Calculated properties

r²SCAN+rVV10 predicts that Ba₃Cd₂Cu₂Sb₄ in P3̄m1, No. 164 has a magnetic moment per atom of 0.00 μ_B/atom.
r²SCAN gives F₂O₃Si₂ in I4̄2d, No. 122 a clamped-ion permittivity ε∞ computed with the r2SCAN functional of 1.53.
r²SCAN gives Ni₃P₂W in P2₁/m, No. 11 a magnetic moment per atom of 0.00 μ_B/atom.
r²SCAN gives Fe6CN in P312 a magnetic moment per atom of 1.78 μ_B/atom.
HSE gives AlBBaO₄ in P31c, No. 159 a calculated Eg of 6.18 eV.
r²SCAN gives B33 CuZr a magnetic moment per atom of 0.00 μ_B/atom.
In the lab, Hg3I2Te2 (C2/c) shows a volume of 34.77 Å³/atom (diffraction). HSE06+D3 gives Hg₃I₂Te₂ in I2₁3, No. 199 a cell volume per atom of 34.4 Å3/atom.
GGA-PBE gives BCaNNi in P4/nmm, No. 129 a G of 74 GPa and a modulus of elasticity in tension of 186 GPa.
r²SCAN+U gives Al₃O₆V in P1̄, No. 2 a largest local moment of 1.51 μB, a μ0M of 0.00 T and an energy change from FM to the most stable non-FM ordering of -1.7 meV per magnetic atom.
r²SCAN+U gives CrFeO₆Sr₂ in P1, No. 1 a magnetic moment per atom of 0.00 μ_B/atom.
As measured, AuBiLi2 (F-43m) has a volume of 18.38 Å³/atom (diffraction). r²SCAN+rVV10 gives AuBiLi₂ in F4̄3m, No. 216 a cell volume per atom of 18.9 Å3/atom.
r²SCAN gives La₄N₂S₃ in Pnnm, No. 58 a formation energy from the elements of -2.21 eV atom⁻¹.
r²SCAN gives germanium nitride in P6₃/mmc, No. 194 a magnetic moment per atom of 0.00 μ_B/atom.
r²SCAN gives Mn₃N₄Si in P4̄3m, No. 215 (remark: the magnetic order is undecided) a magnetic moment per atom of 0.38 μ_B/atom.
HSEsol predicts that Cs2RbI3 in P-3m1 has a calculated Eg of 4.83 eV.
As measured, TeI (C2/m) has a band gap of 0.78 eV (β, single crystal, thermal gap from conductivity, electrical conductivity vs temperature). HSE predicts that beta-tellurium monoiodide in C2/m, No. 12 has a calculated Eg of 1.26 eV.
r²SCAN predicts that ThZnBiN in P4/nmm has a mass density of 9.79 g/cm3, a decomposition energy (negative if stable) of 19 meV atom⁻¹ and a cohesive energy Ec of 4.66 eV atom⁻¹.
r²SCAN predicts that Li2Ga3 in R-3m has a formation energy from the elements of -0.20 eV atom⁻¹.
r²SCAN+U gives MnNb2O6 in Pbcn a largest local moment of 4.21 μB, a μ0M of 0.00 T and an energy change from FM to the most stable non-FM ordering of -1 meV per magnetic atom.
Experiment gives RhAsS (phase not stated) a band gap of 1.2 eV. HSE predicts that RhAsS in F-43m has a calculated Eg of 0.00 eV.
r²SCAN predicts that MnTcBr6 in P312 has a magnetic polarization (J = μ_0M) from r2SCAN of 0.00 T.
r²SCAN gives BaSb₁₂Tc₄ in Im3̄, No. 204 a largest local moment of 0.97 μB, a μ0M of 0.14 T, an absolute DOS spin polarization at EF of 44 % and an energy change from FM to the most stable non-FM ordering of 49 meV per magnetic atom.
HSE predicts that K5BiO5 in C2/m has a calculated Eg of 2.23 eV.
r²SCAN predicts that NaSi in C2/c (no spin) has a calculated Eg of 1.49 eV.
r²SCAN gives Au₂Hg₃S₄ in Pban, No. 50 a magnetic moment per atom of 0.00 μ_B/atom.
r²SCAN gives N₇Sc₆Ta₃ in R3̄m, No. 166 a mass density of 7.78 g/cm3, a decomposition energy (negative if stable) of 19 meV atom⁻¹, a cohesive energy Ec of 6.90 eV atom⁻¹ and a density of states at the Fermi level of 0.18 per eV per atom.
PBEsol+DMFT at 600 K with U = 9.2 eV and a fixed double counting predicts that NiS₈Zr₄ in P3m1, No. 156 (u: 9.2, double counting: fixed, kelvin: 600) has a magnetic-ion share of the DMFT DOS at the gap edge where that share is smaller (0 if gapless or if a wide band sets the gap) of 0.0 %.
GGA-PBE gives PtZnAl3 in P3m1 a cell volume per atom of 16.6 Å3/atom.
r²SCAN+U gives Cs₃NiO₆ in P1̄, No. 2 a formation energy from the elements of -1.09 eV atom⁻¹.
r²SCAN+rVV10 gives BeF₆Pd in P4/n, No. 85 a cell volume per atom of 14.6 Å3/atom.
GGA-PBE gives V6GaAl in Pm-3 a magnetic moment per atom of 0.20 μ_B/atom.
When BiB3O6 (C2) is measured, the band gap is 4.55 eV (single crystal). DD-r²SCANH with spin-orbit coupling predicts that bismuth triborate in C2, No. 5 has a calculated Eg of 6.14 eV.